r2SCAN+rVV10 gives MgSnBi2 in P2/m a formation enthalpy of 0.0 eV atom⁻¹.
r2SCAN+rVV10 gives HfO8Pb5 in P2_12_12 a formation enthalpy of -1.8 eV atom⁻¹.
r2SCAN+rVV10 gives Ag2O5SbSc in Imm2 a formation enthalpy of -1.7 eV atom⁻¹.
r²SCAN gives Fe9Ge in C2 a formation enthalpy of 0.1 eV atom⁻¹.
r²SCAN predicts that IrO6Pt2 in Pmn2_1 has a formation enthalpy of -0.7 eV atom⁻¹.
r2SCAN+U predicts that Al2Li3MnNbO7 in P3m1 has a formation enthalpy of -2.7 eV atom⁻¹.
r2SCAN+rVV10 gives GeO7V2 in P2_1/c a formation enthalpy of -2.2 eV atom⁻¹.
r²SCAN predicts that Bi6NaZn in C2/m has a formation enthalpy of -0.1 eV atom⁻¹.
r²SCAN gives MgNi5Sc in R-3m a formation enthalpy of -0.3 eV atom⁻¹.
r2SCAN+rVV10 predicts that FeTe2 in C2/m has a formation enthalpy of 0.0 eV atom⁻¹. Experimentally, FeTe2 (ε, Pnnm) has a formation enthalpy of -17.3 kcal/mol (298 K).
r²SCAN gives Fe6GaNiRh4 in P4/mmm a formation enthalpy of -0.3 eV atom⁻¹.
r2SCAN+U+rVV10 gives MoO7V2 in P2_1/c a formation enthalpy of -2.2 eV atom⁻¹.
r2SCAN+U+rVV10 predicts that AgI3V in R3c has a formation enthalpy of -0.5 eV atom⁻¹.
r2SCAN+rVV10 gives Mg2Se5Ti2 in P1 a formation enthalpy of -1.4 eV atom⁻¹.
r2SCAN+U gives Tl2NiGeO5 in P2/m a formation enthalpy of -1.0 eV atom⁻¹.
r2SCAN+rVV10 gives Cu2F5NO in Cc a formation enthalpy of -1.4 eV atom⁻¹.
r²SCAN gives Al3C2N in R-3m a formation enthalpy of -0.3 eV atom⁻¹.
r²SCAN gives B3N6NaRa4 in Im-3m a formation enthalpy of -1.1 eV atom⁻¹.
r²SCAN predicts that F4Fe3O2 in P4_2/mnm has a formation enthalpy of -2.2 eV atom⁻¹.
r2SCAN+rVV10 gives O5SiSnZn in P-1 a formation enthalpy of -2.2 eV atom⁻¹.
r2SCAN+rVV10 gives As3Cr2In in P1 a formation enthalpy of -0.2 eV atom⁻¹.
r2SCAN+rVV10 gives As4CoNi3Sc in P6_3/mmc a formation enthalpy of -0.3 eV atom⁻¹.
r²SCAN predicts that B3Zr7 in R-3m has a formation enthalpy of -0.4 eV atom⁻¹.
r²SCAN gives In2N6W3 in Cm a formation enthalpy of -0.2 eV atom⁻¹.
r²SCAN gives Ge3InN3 in P2_1/m a formation enthalpy of -0.1 eV atom⁻¹.
r2SCAN+rVV10 predicts that Cu3Nb2N3S in Pc has a formation enthalpy of -0.6 eV atom⁻¹.
r2SCAN+rVV10 predicts that CoS2Se6Ti3 in C2/m has a formation enthalpy of -1.0 eV atom⁻¹.
HSE06+D3 predicts that CrPdSe3 in P-31m has a formation enthalpy of -0.6 eV atom⁻¹.
r2SCAN+rVV10 gives Ca6ScBi3N2 in I4/mmm (no spin) a formation enthalpy of -1.3 eV atom⁻¹.
r2SCAN+U predicts that xenotime-type AsO4Sc (ISPIN = 1) has a formation enthalpy of -2.6 eV atom⁻¹.
r²SCAN predicts that Ga3Lu in I4/mmm has a formation enthalpy of -0.4 eV atom⁻¹. Experiment gives Ga3Lu (Pm-3m) a formation enthalpy of -209 kJ/mol (high-temperature direct synthesis calorimetry).
r2SCAN+rVV10 gives In2SbSe5 in Pm (no spin) a formation enthalpy of -0.5 eV atom⁻¹.